With hybrid DFT (HSE06), we obtain for GaAuSTe (Cc) a theoretical lowest direct bandgap of 2.486 eV, a hole effective mass (harmonic mean over directions) of 0.575 m_0, a modulus of rigidity (Hill average) of 13.28 GPa, a Young's modulus E in the Hill approximation of 33.06 GPa, a Poisson's ratio from the Hill-averaged bulk and shear moduli of 0.245 and a longitudinal wave speed cL in a polycrystal of 2.444 km/s.
Calculations on GaPtNb (F-43m) (under uniaxial strain of -1% in the [001] direction) with hybrid DFT (HSE06) yield a theoretical lowest direct bandgap of 1.024 eV.
With DFT (PBEsol), we obtain for Mg5CdO6 (P-3m1) a theoretical lowest direct bandgap of 2.536 eV.
With hybrid DFT (HSE06), we obtain for Al3In3PSb5 (P3m1) a theoretical lowest direct bandgap of 0.213 eV.
With hybrid DFT (HSE06), we obtain for CaSiF6 (Fm-3m) a theoretical lowest direct bandgap of 9.669 eV, a modulus of rigidity (Hill average) of 28.38 GPa, a Young's modulus E in the Hill approximation of 74.46 GPa, a stiffness matrix element C11 of 167.1 GPa, a stiffness matrix element C12 of 15.24 GPa and a stiffness matrix element C44 of 12.56 GPa.
Calculations on Zn2Mg3S3Se2 (R3m) (lattice parameters set to Cd3Zn2S3Se2 values) with hybrid DFT (HSE06) yield a theoretical lowest direct bandgap of 2.822 eV.
Calculations on Sc2CuAsS2 (I-4m2) with DFT (PBEsol) yield a theoretical lowest direct bandgap of 1.062 eV.
Calculations on TiSrLi2O4 (I-42m) with r²SCAN+SOC yield a theoretical lowest direct bandgap of 5.272 eV.
Calculations on ordered Ba0.5Sr0.5Te (P4/mmm) (P = 2 GPa) with hybrid DFT (HSE06) yield a theoretical lowest direct bandgap of 2.266 eV.
With PBE0, we obtain for HfGe2TiO8 (Cmm2) a theoretical lowest direct bandgap of 4.323 eV.
Calculations on AlGaSe5 (I-4) (at 1.5 GPa) with HSE12s yield a theoretical lowest direct bandgap of 2.491 eV.
With hybrid DFT (HSE06), we obtain for Ta3NaRb2O9 (P-3m1) (lattice parameters set to K2NaTa3O9 values) a theoretical lowest direct bandgap of 3.831 eV.
Calculations on TaLaCa2O6 (R-3) ((0001)-plane biaxial strain: -0.8%) with optB88-vdW yield a theoretical lowest direct bandgap of 4.149 eV.
With evGW0@r²SCAN, we obtain for GaHg2AgSe2S2 (Cm) a theoretical lowest direct bandgap of 0.635 eV.
Calculations on GaAuHf (F-43m) with evGW@r²SCAN yield a theoretical lowest direct bandgap of 1.455 eV.
Calculations on PbZrCaO5 (P-1) (under uniaxial strain of +2.4% in the [100] direction) with DD-RSH-CAM+SOC yield a theoretical lowest direct bandgap of 4.167 eV.
When RuSbTe (P21/c) is measured, the band gap is 0.5 eV. With DD-RSH-CAM+SOC, we obtain for arsenopyrite-type RuSbTe (P21/c) a theoretical lowest direct bandgap of 1.396 eV.
In experiments on ZnAg2SiS4 (Pc), the optical gap is 3.28 eV (at an unstated temperature, by diffuse reflectance spectroscopy). With hybrid DFT (HSE06), we obtain for wurtzite-kesterite ZnAg2SiS4 a theoretical lowest direct bandgap of 3.046 eV.
With DFT (r2SCAN), we obtain for LiAgGa2S4 (I-4) a theoretical lowest direct bandgap of 2.559 eV.
With B3PW91, we obtain for Al3PAsSb (P3m1) (+2.4% biaxial strain in the (11-20) plane, other dimensions held) a theoretical lowest direct bandgap of 1.451 eV.
Calculations on SrCAs2 (R-3m) with HSE06@PBE yield a theoretical lowest direct bandgap of 1.390 eV.
Calculations on CuC2NH2Br (P-1) (-2.4% biaxial strain in the (010) plane) with HLE16 yield a theoretical lowest direct bandgap of 1.476 eV.
Calculations on TaAlSr2O6 (R-3) (lattice parameters set to Ca2AlTaO6 values) with DD-r²SCANH yield a theoretical lowest direct bandgap of 6.489 eV.
Calculations on Cd3HgSTe3 (R3m) with hybrid DFT (HSE06) yield a theoretical lowest direct bandgap of 0.615 eV and a hole effective mass (harmonic mean over directions) of 0.172 m_0.
With GW (G0W0 from r²SCAN), we obtain for NbYS4 (C2/c) a theoretical lowest direct bandgap of 1.303 eV.
Calculations on RhAsSe (P213) ((111)-plane biaxial strain: +0.75%) with DFT-LDA yield a theoretical lowest direct bandgap of 1.244 eV.
Calculations on ilmenite-type ZnSiO3 (R-3) with SCAN+rVV10 yield a theoretical lowest direct bandgap of 4.919 eV.
Calculations on ordered Sc0.5Ga0.5N (R-3m) with DFT (PBEsol) yield a theoretical lowest direct bandgap of 2.824 eV.
With DD-r²SCANH, we obtain for ordered AlP0.4As0.6 (I-4m2) (P = 3 GPa) a theoretical lowest direct bandgap of 2.463 eV.
With r²SCAN+SOC, we obtain for TlPSSe2 (Immm) (lattice parameters set to CsPSSe2 values) a theoretical lowest direct bandgap of 1.549 eV.
With DD-r²SCANH+SOC, we obtain for La2Sr2O2S3 (C2/m) a theoretical lowest direct bandgap of 4.205 eV.
With r²SCAN+D3(BJ), we obtain for ordered GaTe0.5S0.5 (R3m) (P = 2 GPa) a theoretical lowest direct bandgap of 0.828 eV.